- ErPdBi (F-43m): vdW-DF3-opt2 (remark: 4f levels left out) calculated band gap E$_{g}$ 0.0 eV
- MgFe$_{2}$O$_{4}$ (magnesium ferrite) (Imma, no. 74), after r2SCAN+U structural relaxation: B3LYP calculated band gap E$_{g}$ 2.6 eV
- Hg$_{3}$AsS$_{4}$Br (P6$_{3}$mc, no. 186), single point on the r2SCAN geometry: r2SCANh calculated band gap E$_{g}$ 2.4 eV; vs experimental value: optical gap = 2.43 eV (taken as an indirect gap, at room temperature, from a Tauc plot of absorption, on a single crystal)
- NaH$_{3}$Se$_{2}$O$_{6}$ (sodium trihydrogen selenite) (P2$_{1}$/c, no. 14), single point on the r2SCAN geometry: HSE06 with spin-orbit coupling calculated band gap E$_{g}$ 5.8 eV; vs experimental value: optical gap = 4.95 eV (α, single crystal, 293 K, optical absorption edge)
- La$_{2}$O$_{2}$(SO$_{4}$) (lanthanum oxysulfate) (C2/c, no. 15): vdW-DF3-opt2 calculated band gap E$_{g}$ 4.7 eV; vs experimental value: band gap = 5.3 eV (monoclinic)
- SbF3 (Ama2): BEEF-vdW calculated band gap E$_{g}$ 4.7 eV; vs experimental value: optical gap = 4.3 eV (UV-vis-NIR absorption edge)
- KInS$_{2}$ (C2/c, no. 15): r2SCANh calculated band gap E$_{g}$ 3.3 eV
- KAg$_{11}$V$_{4}$O$_{16}$ (Pbca, no. 61): r2SCAN0 calculated band gap E$_{g}$ 3.2 eV
- alpha-bismuth tantalate, single point on the r2SCAN geometry: LAK calculated band gap E$_{g}$ 3.7 eV; vs experimental value: BiTaO4 (P-1): band gap = 2.77 eV (powder, UV-visible diffuse reflectance)
- perovskite barium zirconium sulfide (Pnma, no. 62), r2SCAN+rVV10 optimized structure: HSE06 with spin-orbit coupling calculated band gap E$_{g}$ 1.8 eV; vs experimental value: band gap = 1.88 eV (powder, diffuse reflectance)
- alpha-Bi$_{2}$O$_{2}$(SeO$_{3}$): HSE06, corrected for spin-orbit coupling calculated band gap E$_{g}$ 3.8 eV
- ZrSeS (P3m1, no. 156): HSE06 calculated band gap E$_{g}$ 1.4 eV; vs experimental value: ZrSeS (alloy, P-3m1): band gap = 1.32 eV (optical absorption)
- La$_{3}$LuSe$_{6}$ (Pnnm, no. 58), r2SCAN+rVV10 optimized structure: DD-RSH-CAM with spin-orbit coupling calculated band gap E$_{g}$ 1.0 eV; vs experimental value: band gap = 1.26 eV (powder, diffuse reflectance)
- chalcopyrite cadmium silicon arsenide: optB88-vdW calculated band gap E$_{g}$ 0.3 eV; vs experimental value: band gap = 1.6 eV (chalcopyrite, 298 K)
- K$_{2}$Sn$_{2}$S$_{5}$ (C2/c, no. 15), r2SCAN+rVV10 optimized structure: CAM-B3LYP calculated band gap E$_{g}$ 5.0 eV; vs experimental value: band gap = 2.36 eV (monoclinic)
- CsInTe2 (C2/c): B3LYP calculated band gap E$_{g}$ 2.3 eV; vs experimental value: CsInTe2 (I4/mcm): band gap = 2.16 eV